{"compound": "YSc2Al3N6", "space_group": "P2/m", "method": "optB88-vdW", "remark": "doubtful: it includes the strain energy of another functional's geometry", "formation energy [eV per atom]": -1.60}
{"compound": "ZnYAsO", "space_group": "No. 166", "method": "HISS", "theoretical smallest direct gap [eV]": 1.782, "hole mass (harmonic mean over directions) [m_e]": 0.308, "lab value": "ZnYAsO (P4/nmm): band gap 1.9 eV (optical)"}
{"compound": "AlTi2Sr3O9", "space_group": "No. 164", "system": "neutral O vacancy (V_{O}) (next to 1 Al and 1 Ti), 45-atom cell", "method": "HSE12s", "density of states within about 0.4 eV of the Fermi level [states/eV per atom]": 0.211}
{"compound": "Al3Cu2Co", "space_group": "No. 156", "method": "PET-OMat-S (machine-learned potential)", "shear modulus (Hill average) [GPa]": 49.51, "Young's modulus (Hill average) [GPa]": 130.2, "elastic constant C11 [GPa]": 176.0, "elastic constant C12 [GPa]": 93.54, "elastic constant C13 [GPa]": 66.13, "elastic constant C33 [GPa]": 255.2}
{"compound": "Y4InSe3", "space_group": "I4/mmm", "system": "(100) surface, 11.6 Å film", "method": "GGA-PBEsol", "surface energy [J/m²]": 0.65}
{"compound": "V2NbC2", "space_group": "No. 166", "system": "(11-20) slab, 10.5 Å film", "method": "GGA-PBEsol", "density of states within about 0.2 eV of the Fermi level [states/eV per atom]": 0.617}
{"compound": "TaZnF6", "space_group": "No. 71", "method": "GGA-PBEsol", "remark": "doubtful: the average over energy may be far from the value at the Fermi level itself, and can even change the other way", "density of states within about 0.4 eV of the Fermi level [states/eV per atom]": 1.025}
{"compound": "Mo2WSi6", "space_group": "No. 69", "system": "(010) slab, 7.8 Å film", "method": "r2SCAN+SOC", "density of states within about 0.2 eV of the Fermi level [states/eV per atom]": 0.456}